Simulation summary

When Mg$_{2}$CdZnSe$_{2}$S$_{2}$ [Amm2, no. 38] is calculated with r2SCAN, the volume is 24.2 Å³ per atom.
We ran PET-OMAD-S (machine-learned potential) on Cs$_{4}$I$_{3}$F [Pm$\bar{3}$m, no. 221] (remark: doubtful: the cell and its end members may not have kept one structure) and found that its energy of mixing from CsF and CsI in the Fm-3m structure is 129.4 meV/atom.
We ran r2SCAN on Ca$_{2}$RhZn$_{3}$ [R$\bar{3}$m, no. 166] and found that its formation energy is -0.41 eV per atom.
When Sc$_{3}$Zn$_{2}$Cd [P4/mmm, no. 123] is calculated with r2SCAN, the density is 5.348 g/cm³, the mean distance to the nearest neighbour is 2.913 Å, the lattice constant a is 3.357 Å, the lattice constant c is 10.42 Å and the mean distance from the Cd site to its 14 nearest neighbours is 3.218 Å.
We ran PBEsol on BaLaPd$_{2}$P$_{2}$ [P$\bar{3}$m1, no. 164] and found that its volume is 22.0 Å³ per atom.
We ran MACE-MPA-0+D3(BJ) (machine-learned potential) on RbLiSeO$_{4}$ [F$\bar{4}$3m, no. 216] and found that its formation energy is -1.57 eV per atom.
When TaNb$_{3}$As$_{2}$P$_{2}$ [Cm, no. 8] (biaxial ε$_{∥}$ = -1.2%, (001) plane) is calculated with MACE-MPA-0 (machine-learned potential) (remark: without LO-TO splitting), the highest zone-center phonon frequency is 328 cm⁻¹.
When InSbS4 [I-4] is calculated with PBEsol, the bulk modulus is 13 GPa.
When Sr$_{2}$LaTaO$_{6}$ [R$\bar{3}$, no. 148] is calculated with PBEsol, the shear modulus (Hill average) is 48.79 GPa, the Young's modulus (Hill average) is 129.8 GPa, the elastic constant C11 is 230.6 GPa, the elastic constant C12 is 112.9 GPa and the elastic constant C13 is 73.71 GPa.
When SrZnO$_{2}$ [R$\bar{3}$m, no. 166] (under 6 GPa) is calculated with PBEsol+D3(BJ)+U, the volume is 16.3 Å³ per atom. As measured, SrZnO2 (Pnma) at ambient pressure has a volume of 13.90 Å³/atom (diffraction).
When Nb$_{4}$CuIn [I422, no. 97] is calculated with r2SCAN, the density is 8.534 g/cm³, the mean distance to the nearest neighbour is 2.663 Å, the lattice constant a is 6.413 Å, the lattice constant c is 5.205 Å and the mean distance from the In site to its 10 nearest neighbours is 2.738 Å.
We ran r2SCAN on MgCdZnSe3 [Cm] and found that its volume is 25.8 Å³ per atom.